Computed values

compound & symmetry & case & observed & functional & remark & atomic volume [Å³/atom] \\
\hline
hafnium titanium silicide (HfTi3Si4) & Pm & ε_[100] = -3%, uniaxial & - & DFT-PBEsol & - & 15 \\
vanadium rhenium sulfide (VReS4) & P-6m2 & - & - & PBE+D3(BJ) & - & 16 \\
potassium gold oxide (KAuO2) & Cmcm & ε_[001] = +2%, uniaxial & unstrained KAuO2 (Pmmm): volume 15.75 Å³/atom (diffraction) & MACE-MPA-0 (machine-learned potential) & - & 21 \\
hafnium titanium selenide (HfTiSe4) & I-4m2 & at 5 GPa & - & CHGNet 0.3.0 (machine-learned potential) & - & 22 \\
WSSe & P-3m1 & - & - & GFN1-xTB (tight binding) & - & 18 \\
W2SSe3 & C2/m & +3% equibiaxial strain in (100) & - & PBE+D3(BJ) & - & 20 \\
HfTiC & R3m & +0.5% biaxial strain in the (0001) plane & - & DFT-PBE & - & 15 \\
scandium indium aluminum nitride (Sc2InAl2N5) & Immm & - & - & DFT-r2SCAN & - & 11 \\
cadmium zinc telluride (CdZnTe2) & P3m1 & ε_[11-20] = -1.5%, uniaxial & - & DFT-PBEsol & - & 31 \\
MoSbBr & P-6m2 & at 1 GPa & - & DFT (LDA) & - & 21 \\
NbCu3Se2S2 & Cmm2 & +0.5% equibiaxial strain in (001) & - & DFT-PBE & - & 23 \\
B2NP & P-3m1 & - & - & r²SCAN+rVV10 & - & 11 \\
Si2GeSn & P3m1 & ε_[11-20] = -1.5%, uniaxial & - & PET-OMat-S (machine-learned potential) & - & 25 \\
vanadium ruthenium nickel silicide (VRu2NiSi2) & Pmc21 & - & - & DFT-PBE & - & 13 \\
Zr5TaC4Si2 & P-3m1 & - & - & PET-OMat-S (machine-learned potential) & - & 15 \\
calcium zinc rhodium oxide (CaZnRh4O8) & F-43m & - & - & MACE-MPA-0 (machine-learned potential) & - & 12 \\
KGeI3 & R3m & - & - & DFT-r2SCAN & - & 44 \\
delafossite CoPdO2 & R-3m & at 12 GPa & - & optB88-vdW & - & 10 \\
Nb3AsP2 & Cm & Cm order with 50% unlike pairs & - & DFT-PBE & - & 17 \\
In5P3As2 & I-4m2 & ε_[100] = +0.5%, uniaxial & - & GFN1-xTB (tight binding) & - & 27 \\
palladosilicide (Pd2Si) & - & - & volume 13.94 Å³/atom (diffraction) & rev-vdW-DF2 & - & 14 \\
rubidium sodium bromide (Rb3Na2Br5) & I4/mmm & at 2 GPa & - & PBE+D3(BJ) & doubtful: the cell isn't fully relaxed & 32 \\
FePbGeTaO6 & F-43m & - & - & DFT-PBE & - & 13 \\
Ni3Sn2Bi2 & Cm & -2% uniaxial strain along [100] & - & DFT-PBE & - & 20 \\